DFT results

crystal; space group; case; theory; calculated minimum direct band gap [eV]; measured
Mg2PbSe3; P-3m1, no. 164; -; RPBE; 1.313; -
AlLa2O6Sc; P4/mmm, no. 123; at 8 GPa; WC; 2.974; -
lanthanum gallate; Imma, no. 74; -; r2SCAN+D4; 4.371; LaGaO3 (Pnma): band gap 4.4 eV
germanium monosulfide; R3m, no. 160; +2% uniaxial strain along [0001], other dimensions held; PBEsol0; 0.982; unstrained GeS (Pnma): smallest direct gap 1.6 eV (single crystal, room-temperature absorption)
ordered Hf0.5Ti0.5O2; P4/mmm, no. 123; on the lattice of HfZrO4; PBE0; 3.537; -
Cu2GaO4Sc; P-3m1, no. 164; -; LDA; 1.315; -
IGZO; R3m, no. 160; -; HSEsol; 2.897; InGaZnO4 (R-3m): band gap 3.27 eV (powder, optical gap)
ordered Zn0.5Hg0.5Br2; -; two-dimensional crystal, +2.4% biaxial strain in its plane; LDA; 1.947; -
Al2GaIn3N6; Cm, no. 8; -; PBEsol; 0.736; -
wurtzite zinc selenide; P63mc, no. 186; +3% biaxial strain in the (0001) plane; WC; 0.842; unstrained ZnSe (wurtzite, P63mc): band gap 2.8 eV (0 K, direct)
SnHfSiO6; P2; -3% uniaxial strain along [010]; HSE06@PBE; 5.395; -
anatase-type ZrO2; I41/amd; -; vdW-DF2; 3.916; ZrO2 (monoclinic, P21/c): smallest direct gap 5.3 eV (electron energy loss spectroscopy)
cubic barium titanate; Pm-3m, no. 221; -; LAK; 2.454; band gap 3.41 eV (thermal gap from high-temperature equilibrium conductivity (above 600 C), conductivity minimum vs PO2)
ordered CuCl0.25I0.75; Cm, no. 8; +5.4% shear strain between [001] and [010]; PBE; 0.642; -
CO6Si2; C2, no. 5; -1.2% uniaxial strain along [010]; HSE06@PBE; 8.690; -
O4SnZr; P-4m2, no. 115; -; PBE; 1.964; -
indium niobate; Cmmm, no. 65; on the lattice of BiNbO4; HSEsol; 2.987; -
CaO3Sr2; P-3m1, no. 164; -2.4% biaxial strain in the (0001) plane; r2SCAN; 4.023; -
h-boron nitride; P63/mmc, no. 194; -2% biaxial strain in the (0001) plane; LDA; 3.584; BN (hexagonal (layered), P63/mmc): smallest direct gap 6.42 eV (film, 300 K, photocurrent excitation spectroscopy)
Sn2Si3Ge5; C2; -2% uniaxial strain along [100]; GLLB-SC; 1.018; -
MgO7Zn6; Cm, no. 8; +1.5% biaxial strain in the (001) plane; PBE0@PBE; 3.261; -
W2Se3Te; P3m1; -; HSE06@PBE; 1.696; -
ordered Ba0.5Ca0.5TiO3; P4/mmm, no. 123; -; PBEsol; 2.055; -
N4Si2Sn; P21/m, no. 11; -; WC; 2.317; -